DFT results

The (110) surface plane of CsCl-type MnNi (film thickness 8.1 Å) was studied in SevenNet-0 (machine-learned potential), where its γ<sub>surf</sub> equals 1.48 J/m^2. The (11-20) surface plane of CaSSrTe (R3m, no. 160) (film thickness 8.8 Å) was studied in PBE, where its ionization energy equals 4.39 eV. Within LDA, a neutral oxygen interstitial defect in N<sub>2</sub>ScY (Pmmn, no. 59) (supercell size: 32 atoms, reference: pure elements) is found to have a formation enthalpy of -0.31 eV. CdZnSSe (P3m1) was studied in r2SCAN+rVV10, where its volume per atom equals 23.6 Å3/atom. Experiment gives K (bcc, Im-3m) a mean surface energy of 0.149 J/m². The (001) surface plane of bcc potassium metal (film thickness 5.2 Å) was studied in PET-MAD-S 1.6 (machine-learned potential), where its γ<sub>surf</sub> equals 0.14 J/m^2. A neutral zinc vacancy defect in InO<sub>4</sub>ScZn (R3m, no. 160) (supercell size: 28 atoms, reference: pure elements) was studied in PBEsol, where its formation enthalpy equals 5.84 eV. In experiments on MgO3Zn2 (alloy, P63mc), the band gap is 3.99 eV (film, optical transmission). MgO<sub>3</sub>Zn<sub>2</sub> (Cm, no. 8) was studied in HSE06, where its calculated energy gap equals 3.08 eV. Within PBEsol, InO<sub>3</sub>Sc (R-3, no. 148) is found to have a formation energy from the elements of -2.63 eV/atom. Within PBE, the (100) surface plane of NbReSi<sub>4</sub> (C2/m, no. 12) (film thickness 15.9 Å) is found to have a γ<sub>surf</sub> of 1.93 J/m^2. Cd<sub>4</sub>MgO<sub>6</sub>Zn (Cm, no. 8) was studied in SevenNet-0 (machine-learned potential), where its formation energy from the elements equals -1.38 eV/atom. Within PBE, a neutral Zn vacancy in C15 MgZn2 (Fd-3m) (24-atom cell) is found to have a DOS within ~0.4 eV of E<sub>F</sub> of 0.294 states/eV per atom. Within optB86b-vdW, a nanosheet of O<sub>4</sub>PbSn<sub>3</sub> (Amm2, no. 38) (2 ML) (remark: doubtful) is found to have a CBM depth below vacuum of 4.00 eV.